wurtzite AlAs (space group P6_3mc, No. 186) | PET-OMat-S (machine-learned potential) | cell volume per atom 23.6 Å³/atom [measured: AlAs (F-43m): volume 22.67 Å³/atom (diffraction)]
InGaPSb (space group R3m) | DFT-PBEsol | cell volume per atom 27.1 Å³/atom
alpha-ThSi2-type LaGe2, +1.5% uniaxial strain along [001] | DFT-PBEsol | cell volume per atom 23.4 Å³/atom
intermetallic LaIn2 (space group Imma, No. 74) | DFT-PBEsol | cell volume per atom 27.3 Å³/atom